First-principles data

Within MACE-MPA-0 (machine-learned potential), O6ScSn2Ta (space group Pmm2) (remark: without LO-TO splitting) is found to have a highest optical phonon frequency at Γ of 739 cm⁻¹.
Hg2SSe (space group P3m1) (-1.2% (0001) biaxial strain) was studied in r2SCAN meta-GGA, where its ΔE vs. the undeformed cell equals 2.196 meV/atom and its mean in-plane stress (negative in compression) equals -1.005 GPa.
Within DFT (PBEsol), C2HfO8Sn (space group I-4m2) (under 1.5 GPa) is found to have a lattice constant a of 6.416 Å, a unit-cell edge length c of 5.388 Å, a calculated density of 6.727 g/cm3 and a ⟨dNN⟩ of 1.520 Å.
CdMgSe4Sn2 (space group Cmmm) (+0.8% [001] uniaxial strain) was studied in DFT (PBE), where its N(E) within ~0.2 eV of EF equals 0.150 states/eV per atom, its ΔE vs. the undeformed cell equals 0.254 meV/atom and its uniaxial stress (tension positive) equals 0.454 GPa.
Experiment gives CoTi (Pm-3m) a Debye temperature of 400 K (from elastic constants, quoted from Siethoff). B2 CoTi was studied in r2SCAN meta-GGA, where its Debye temperature ΘD from the average sound velocity equals 508.9 K.
Within optB88-vdW, AgAuTe (space group Cmcm) (remark: doubtful: it relaxed to a cell whose proportions differ from the given one's by over 8%) is found to have a bulk modulus B0 of 41 GPa.
Within DFT (PBE), GaInSb2 (space group P3m1) is found to have a lowest optical phonon frequency at Γ (imaginary shown as negative) of 28.33 cm⁻¹.
Within DFT (PBEsol), Ge2NiPd (space group P2_1/m) (ε_biax = +3% in the (001) plane, all other strains zero) is found to have a ⟨dNN⟩ of 2.423 Å, a min. Ni–1NN distance of 2.360 Å and a longest Ni bond length in the first coordination shell of 2.966 Å.
FeIrMn2 (space group Fm-3m) was studied in SevenNet-0 (machine-learned potential), where its bulk modulus B0 equals 196 GPa.
GeSi3C3Sn (space group Cm) (+2.25% biaxial strain in the (001) plane, other dimensions held) was studied in PET-OMAD-S (machine-learned potential), where its ΔE vs. the undeformed cell equals 13.94 meV/atom and its mean in-plane stress (negative in compression) equals 6.777 GPa.
Within DFT-LDA, Pd3Pb2S2 (space group R-3m) is found to have a heat of formation of -0.51 eV per atom.
Within r2SCAN meta-GGA, BaCaTi2O6 (space group Fm-3m) (+1.5% biaxial strain in the (111) plane) is found to have a ΔE vs. the undeformed cell of 6.485 meV/atom and a mean in-plane stress (negative in compression) of 5.598 GPa.
SrZrO2I2 (space group P4mm) was studied in PBE+D3(BJ), where its volume per atom equals 23.1 Å³ per atom.
N3Ti2Zr (space group P-3m1) (+3% (10-10) biaxial strain) was studied in PET-OMat-S (machine-learned potential), where its ΔE vs. the undeformed cell equals 26.31 meV/atom and its mean in-plane stress (negative in compression) equals 13.16 GPa.
AgCoGa (space group P3m1) (AFM, alternating (10-11) planes) was studied in DFT (PBE), where its net magnetic moment μ equals 0.00 Bohr magnetons per atom.
Within DFT (PBE), rhombohedral germanium(II) telluride is found to have a lowest optical phonon frequency at Γ (imaginary shown as negative) of 91.45 cm⁻¹.
Al2PSb (space group R3m) was studied in DFT (PBEsol), where its lattice constant a equals 4.101 Å, its unit-cell edge length c equals 20.22 Å, its calculated density equals 3.496 g/cm3 and its ⟨dNN⟩ equals 2.448 Å.
Within optB88-vdW, NbO6RuSr2 (space group I4/m) (remark: doubtful: it includes the strain energy of another functional's geometry) is found to have a heat of formation of -2.93 eV per atom.
Within DFT-LDA, C2CrMoTe2 (space group P2/m) (remark: doubtful: it includes the strain energy of another functional's geometry) is found to have a heat of formation of 0.75 eV per atom.
Measurements on CdCr2S4 (Fd-3m) find an optical gap of 1.57 eV (optical absorption edge at room temperature). spinel cadmium thiochromite (space group Fd-3m) was studied in PBEsol+U, where its calculated band gap Eg equals 0.94 eV.
Within SevenNet-l3i5 (machine-learned potential), AlC3Hf2W2 (space group P-3m1) is found to have a lowest optical phonon frequency at Γ (imaginary shown as negative) of -171.7 cm⁻¹.
Hf4Pb4C5Ge3 (space group P3m1) was studied in rev-vdW-DF2, where its heat of formation equals 0.63 eV per atom.
Within DFT-LDA, KYGa2Sb2 (space group Pmm2) is found to have a N(E) within ~0.2 eV of EF of 0.366 states/eV per atom.
Within PBE+U, Sr2CoGaO5 (space group Fmmm) is found to have a lattice constant a of 7.641 Å, a b of 8.231 Å and a unit-cell edge length c of 15.85 Å.
ZrTaNb2N4 (space group P3m1) was studied in SevenNet-l3i5 (machine-learned potential), where its C44 equals 146.9 GPa, its Poisson's ratio νH in the Hill approximation equals 0.298, its vL (polycrystal) equals 7.306 km/s, its shear sound speed (polycrystalline) equals 3.916 km/s and its Debye temperature ΘD from the average sound velocity equals 582.7 K.
Within DFT (PBEsol), AlBi2Cu12Zn (space group P-6m2) (-2.4% [11-20] uniaxial strain) is found to have a N(E) within ~0.4 eV of EF of 0.315 states/eV per atom, a ΔE vs. the undeformed cell of 1.723 meV/atom and a uniaxial stress (tension positive) of -1.843 GPa.
Within HSE06 hybrid DFT, PbS2Sn (space group Pmn2_1) is found to have a calculated minimum direct band gap of 1.579 eV.
RuRhCo2 (space group P3m1) (+1.5% biaxial strain in the (0001) plane, other dimensions held) was studied in rSCAN, where its net magnetic moment μ equals 0.92 Bohr magnetons per atom.
Within DFT (PBEsol), Fe3Mn3Sn2 (space group P-6m2) is found to have a heat of formation of 0.05 eV per atom.
CdMn2SnO6 (space group P-3m1) was studied in PET-OMat-S (machine-learned potential), where its bulk modulus B0 equals 139 GPa.
In experiments on TaC (Fm-3m), the bulk modulus is 283 GPa (rock salt, single crystal, from measured single-crystal elastic constants). rock-salt tantalum(IV) carbide (space group Fm-3m) was studied in PBE+SOC, where its bulk modulus B0 equals 325 GPa.
Within DFT (PBE), AlInO3 (space group R3c) (+0.5% (0001) biaxial strain) (remark: doubtful) is found to have a harmonic mean of the directional hole effective masses of 2.898 m0.